chalcopyrite MgSnAs2
functional: Boltzmann equation in r2SCAN
proportion of κL due to wave-like phonon tunnelling at 300 K (Boltzmann equation, r2SCAN): 0.86 %
ratio of κL in the most conductive direction to that in the least conductive at 300 K (Boltzmann transport, r²SCAN): 1.06
lowest directional κL at 300 K (r2SCAN, phonon BTE): 13.71 W/m·K
mean ratio of phonon line width to phonon frequency at 300 K (DFT-BTE, r2SCAN): 0.70 %
average lattice thermal conductivity at 300 K from the Boltzmann transport equation with r2SCAN: 13.96 W/m·K

ZnMnCl4 (space group R-3m), (0001)-oriented surface
functional: r2SCAN+U+rVV10
surface formation energy: 0.11 J/m^2

chalcopyrite ZnSiP2
functional: AMSET without the carriers' screening of phonons (r2SCAN's bands fitted to HSE06's, with spin-orbit coupling)
fraction of hole scattering due to polar phonons in the pure crystal at 600 K: 88 %
ratio of the maximum p-type power factor along the best axis to the worst-axis power factor at the same carrier concentration (AMSET, 600 K): 1.0
doping-optimised p-type AMSET power factor along the most favourable axis at 600 K: 49.2 μW/(cm K²)
AMSET-predicted p-type electrical conductivity at a carrier density of 10¹⁹ cm⁻³ and T = 600 K: 76 S/cm
hole mobility at p = 10¹⁹ cm⁻³ and 600 K (AMSET): 47 cm²/Vs

ordered Ga0.75Al0.25P (space group P-43m)
functional: DFT (r2SCAN)
modulus of rigidity (G): 56 GPa
Young modulus: 139 GPa

Mn2GeO4 (space group Pnma)
functional: Boltzmann equation in r2SCAN+U
κC/(κP + κC) at T = 300 K (r2SCAN+U phonon BTE): 12.64 %
r2SCAN+U BTE mode-averaged phonon linewidth normalized by frequency at 300 K: 3.35 %

Sc3Se2S2 (space group C2/m)
functional: isotropic Eliashberg theory in r2SCAN
isotropic Migdal–Eliashberg critical temperature: 0.0 K

CaPbTe2 (space group R-3m)
functional: r2SCAN+rVV10
volume: 33.4 A^3/atom

orthorhombic NdFeO3, (120)-oriented surface
functional: r2SCAN+U
surface formation energy: 1.46 J/m^2

LaHf2Ir2 (space group I4/mmm)
functional: Eliashberg theory (on r2SCAN's linear response, with PBEsol's spin-orbit correction)
λep⟨(ħω)²⟩: 80.5 meV²
r2SCAN logarithmically averaged phonon energy ħω_log, with the spin-orbit coupling correction if any: 9.4 meV

Sc3Ni2 (space group I4/mmm)
functional: DFT (r2SCAN)
α²F-weighted log-average phonon energy from r2SCAN: 12.9 meV
λL (clean limit, r2SCAN): 49 nm
intrinsic coherence length ξ0 from r²SCAN: 2730 nm
r2SCAN product λ⟨ω²⟩ of EPC constant and mean square phonon frequency: 97 meV²

γ-Ti3O5 (space group C2/c)
functional: r2SCAN+DMFT at 600 K with no U on the anions
DMFT optical spectral weight below 0.5 eV relative to band theory: 82 %
daylight transmittance of a 10 nm film of the metal from dynamical mean-field theory: 88 %
share of incident solar energy absorbed by a flat surface in DMFT: 69.7 %
DMFT absorption coefficient at 5000 nm: 20.4 per μm
R(5000 nm) from DMFT: 80 %
Eg from paramagnetic DMFT optics: 0.0 eV
measured: Ti3O5 (C2/m): band gap = 0.14 eV

Ca3Ga3Al (space group C2/m), (20-1) surface
functional: DFT (r2SCAN)
work function: 2.83 eV

CaPbZr2O6 (space group Pmc21)
functional: DFT (r2SCAN)
theoretical energy gap: 3.84 eV

Cd(NH2)I (space group Pmma)
functional: r2SCAN+D4
ΔHf: -0.45 eV/atom

Zr6CuBi2 (space group P-62m)
functional: Eliashberg theory (on r2SCAN's linear response, with PBEsol's spin-orbit correction)
Sommerfeld coefficient γ (r2SCAN, SOC-corrected where applicable): 22.03 mJ/(mol K²)
r2SCAN superconducting critical temperature from the anisotropic Eliashberg equations with any spin–orbit coupling (SOC) correction applied: 0.1 K
electron-phonon coupling constant: 0.36
isotropic Migdal–Eliashberg critical temperature: 0.0 K
λ × mean-squared phonon energy from r2SCAN (SOC correction included, if any): 108 meV²
r2SCAN logarithmically averaged phonon energy ħω_log, with the spin-orbit coupling correction if any: 15.0 meV

La3Mg4Si4 (space group Immm)
functional: r2SCAN, with independent particles
thin-film extinction coefficient (k) at λ = 193 nm: 2.15
refractive index n of the film at 193 nm: 1.08
absorber thickness for OD = 3 at λ = 193 nm: 52 nm